crystal	symmetry	case	theory	remark	result	experimental value
Ba2HfS4	I4/mmm, #139	-0.75% biaxial strain in the (001) plane	HLE16	doubtful	average electronic part of the relative permittivity 5.760; long-wavelength refractive index n_∞ averaged over polarisation directions 2.400	-
Sr2TiSnO6	I4/m, #87	-	PBEsol+U+D3(BJ)-ATM	-	average electronic part of the relative permittivity 4.816; long-wavelength refractive index n_∞ averaged over polarisation directions 2.195	-
NaAg3SnSe4	P-43m, #215	-	r2SCAN meta-GGA	doubtful	average electronic part of the relative permittivity 5.469; long-wavelength refractive index n_∞ averaged over polarisation directions 2.339	-
Li2InCl3	Immm, #71	-	r2SCAN meta-GGA	-	average electronic part of the relative permittivity 3.610; long-wavelength refractive index n_∞ averaged over polarisation directions 1.900	-
Sc2GaAl2N5	R3m	on the lattice of Sc2InAl2N5	EV93	-	average electronic part of the relative permittivity 8.262; long-wavelength refractive index n_∞ averaged over polarisation directions 2.874	-
ordered Ca2SiSe3.5S0.5	Pm, #6	+0.8% biaxial strain in the (100) plane	r2SCAN+D4	-	average electronic part of the relative permittivity 5.321; long-wavelength refractive index n_∞ averaged over polarisation directions 2.307	-
Ca2S5O	C2, #5	-	r2SCAN meta-GGA	doubtful	average electronic part of the relative permittivity 4.985; long-wavelength refractive index n_∞ averaged over polarisation directions 2.233	-
Sb2O5	Fdd2, #43	+2% biaxial strain in the (001) plane	r2SCAN+D3(BJ)-ATM	-	average electronic part of the relative permittivity 4.063; long-wavelength refractive index n_∞ averaged over polarisation directions 2.016	unstrained Sb2O5 (phase not stated): refractive index = 2 (mean index)
HgGa2S2Se2	C2, #5	at 2 GPa	GGA-PBEsol	doubtful	average electronic part of the relative permittivity 8.148; long-wavelength refractive index n_∞ averaged over polarisation directions 2.854	-
BeCdSeTe	Pmm2, #25	-	r2SCAN meta-GGA	-	average electronic part of the relative permittivity 6.809; long-wavelength refractive index n_∞ averaged over polarisation directions 2.609	-
Ca6GeO8	Fm-3m	-	GGA-PBEsol	-	average electronic part of the relative permittivity 3.661; long-wavelength refractive index n_∞ averaged over polarisation directions 1.913; birefringence n_∥ − n_⊥ relative to the optic axis 0.000	-
ordered Cd0.25Zn0.75Te	P-4m2, #115	+1.6% biaxial strain in the (001) plane, other dimensions held	GGA-PBEsol	doubtful	average electronic part of the relative permittivity 9.245; long-wavelength refractive index n_∞ averaged over polarisation directions 3.041	-
ordered Mg0.5Zn0.5S0.75Se0.25	P3m1, #156	+2% uniaxial strain along [11-20], other dimensions held	SOGGA	-	average electronic part of the relative permittivity 5.342; long-wavelength refractive index n_∞ averaged over polarisation directions 2.311	-
SrY2O4	Pnma	-	AK13	-	average electronic part of the relative permittivity 3.734; long-wavelength refractive index n_∞ averaged over polarisation directions 1.932	-
orthorhombic MgSiN2	Pna21	-	AM05	-	average electronic part of the relative permittivity 4.339; long-wavelength refractive index n_∞ averaged over polarisation directions 2.083	-
CsLaTe2O8	P-3m1, #164	-	r2SCAN meta-GGA	-	average electronic part of the relative permittivity 2.653; long-wavelength refractive index n_∞ averaged over polarisation directions 1.629; birefringence n_∥ − n_⊥ relative to the optic axis -0.022	-
Mg2Zn3CdO6	P1, #1	-	r2SCAN meta-GGA	-	average electronic part of the relative permittivity 3.906; long-wavelength refractive index n_∞ averaged over polarisation directions 1.976	-
Bi5SbO8S	P1, #1	-	GGA-PBEsol	-	average electronic part of the relative permittivity 7.279; long-wavelength refractive index n_∞ averaged over polarisation directions 2.698	-
KNaTeBr4Cl2	C2, #5	-	r2SCAN meta-GGA	-	average electronic part of the relative permittivity 3.216; long-wavelength refractive index n_∞ averaged over polarisation directions 1.794	-
Zn3AsCl3	Pm, #6	-	r2SCAN meta-GGA	-	average electronic part of the relative permittivity 4.157; long-wavelength refractive index n_∞ averaged over polarisation directions 2.039	-
ordered Mg0.4Cd0.2Zn0.4Se	I-4m2, #119	on the lattice of Mg2CdZn2S5	r2SCAN meta-GGA	-	average electronic part of the relative permittivity 5.433; long-wavelength refractive index n_∞ averaged over polarisation directions 2.331; birefringence n_∥ − n_⊥ relative to the optic axis -0.017	-
3C-SiC	F-43m	-	r2SCAN+D4	-	average electronic part of the relative permittivity 6.504; long-wavelength refractive index n_∞ averaged over polarisation directions 2.550; birefringence n_∥ − n_⊥ relative to the optic axis 0.000	electronic permittivity = 6.49 (3C (beta, cubic zinc blende), visible/NIR optical measurements), refractive index = 2.65 (cubic, at 589 nm); SiC (α (4H or 6H)): size of the birefringence = 0.043 (single crystal, at 589 nm)
ordered Ba0.5Sr1.5MgAs2	Cm, #8	+0.75% uniaxial strain along [001]	GGA-PBEsol	doubtful	average electronic part of the relative permittivity 9.124; long-wavelength refractive index n_∞ averaged over polarisation directions 3.021	-
CaGaAlTe4	P4/nbm, #125	-	r2SCAN meta-GGA	doubtful	average electronic part of the relative permittivity 7.677; long-wavelength refractive index n_∞ averaged over polarisation directions 2.771	-
Fr2NaGaCl6	Fm-3m, #225	-	GGA-PBEsol	-	average electronic part of the relative permittivity 3.157; long-wavelength refractive index n_∞ averaged over polarisation directions 1.777; birefringence n_∥ − n_⊥ relative to the optic axis 0.000	-
BaSrI2Cl2	R3m	-	DFT-LDA	-	average electronic part of the relative permittivity 3.425; long-wavelength refractive index n_∞ averaged over polarisation directions 1.851; birefringence n_∥ − n_⊥ relative to the optic axis -0.007	-
Na2ZnGeSe4	Pc, #7	-	r2SCAN meta-GGA	-	average electronic part of the relative permittivity 5.068; long-wavelength refractive index n_∞ averaged over polarisation directions 2.251	-
Ba2SrZn3O6	C2	-	r2SCAN+D3(BJ)	-	average electronic part of the relative permittivity 3.811; long-wavelength refractive index n_∞ averaged over polarisation directions 1.952	-
SrPb3S4	R-3m, #166	+1% uniaxial strain along [1-100], other dimensions held	GGA-PBEsol	doubtful	average electronic part of the relative permittivity 10.80; long-wavelength refractive index n_∞ averaged over polarisation directions 3.286	-
Cd4O3S	I-42m, #121	at 12 GPa	r2SCAN meta-GGA	doubtful	average electronic part of the relative permittivity 6.326; long-wavelength refractive index n_∞ averaged over polarisation directions 2.515	-
h-ScN	P63/mmc, #194	-	GGA-PBEsol	doubtful	average electronic part of the relative permittivity 8.356; long-wavelength refractive index n_∞ averaged over polarisation directions 2.891	ScN (Fm-3m): electronic permittivity = 8.3 (film, spectroscopic ellipsometry), refractive index = 2.46
Li4TiSnN4	C2/m	-	r2SCAN meta-GGA	-	average electronic part of the relative permittivity 7.440; long-wavelength refractive index n_∞ averaged over polarisation directions 2.728	-